{"formula": "SnWO5", "sg": "No. 31", "xc": "DFT (PBE)", "remark": "without LO-TO splitting", "highest Γ-point phonon frequency [cm^-1]": 948}
{"formula": "Al3P2As", "sg": "No. 156", "case": "under uniaxial strain of +1.5% in the [0001] direction, other dimensions fixed", "xc": "GFN1-xTB (tight binding)", "remark": "without LO-TO splitting", "highest Γ-point phonon frequency [cm^-1]": 398}
{"formula": "In4PAs3", "sg": "No. 35", "xc": "DFT (PBE)", "remark": "without LO-TO splitting", "highest Γ-point phonon frequency [cm^-1]": 294}
{"formula": "GaAlN2", "sg": "No. 160", "case": "+1.5% axial strain in the [11-20] direction", "xc": "DFT (PBEsol)", "remark": "without LO-TO splitting", "highest Γ-point phonon frequency [cm^-1]": 704}
{"formula": "Sn2PbSi", "sg": "No. 11", "case": "lattice parameters set to Sn2GeSi values", "xc": "DFT (r2SCAN)", "remark": "without LO-TO splitting", "highest Γ-point phonon frequency [cm^-1]": 269}
{"formula": "SiGe", "sg": "No. 40", "case": "-2% axial strain in the [010] direction", "xc": "MACE-MPA-0 (machine-learned potential)", "remark": "without LO-TO splitting", "highest Γ-point phonon frequency [cm^-1]": 404, "lab value": "Si0.5Ge0.5 (diamond-type random alloy, Fd-3m): highest zone-centre phonon 490 cm⁻¹ (film, 300 K, Raman scattering)"}
{"formula": "InAl2BP4", "sg": "No. 156", "case": "+0.75% axial strain in the [0001] direction", "xc": "PET-OMAD-S (machine-learned potential)", "remark": "without LO-TO splitting", "highest Γ-point phonon frequency [cm^-1]": 668}
{"formula": "MnP-type PtSi", "case": "+1% equibiaxial strain in (001)", "xc": "PET-OMAD-S (machine-learned potential)", "remark": "without LO-TO splitting", "highest Γ-point phonon frequency [cm^-1]": 412}
{"formula": "Na6SbBi", "sg": "No. 187", "xc": "SevenNet-0 (machine-learned potential)", "remark": "without LO-TO splitting", "highest Γ-point phonon frequency [cm^-1]": 153}
{"formula": "Al3GaP2As2", "sg": "No. 42", "xc": "PET-OMAD-S (machine-learned potential)", "remark": "without LO-TO splitting", "highest Γ-point phonon frequency [cm^-1]": 412}
{"formula": "ZrHf2MoSi8", "sg": "No. 21", "xc": "PET-OMAD-S (machine-learned potential)", "remark": "without LO-TO splitting", "highest Γ-point phonon frequency [cm^-1]": 385}
{"formula": "half-Heusler YPtBi", "xc": "CHGNet 0.3.0+D3(BJ) (machine-learned potential)", "remark": "without LO-TO splitting", "highest Γ-point phonon frequency [cm^-1]": 116}